DFT results

| Formula | Case | Theory | Computed energy band gap [eV] | measured |
|---|---|---|---|---|
| powellite (calcium molybdenum oxide) | -1.5% biaxial strain in the (001) plane, other dimensions held | HSE06@PBE | 5.26 | unstrained CaMoO4 (I41/a): band gap = 3.87 eV (powder, optical band gap) |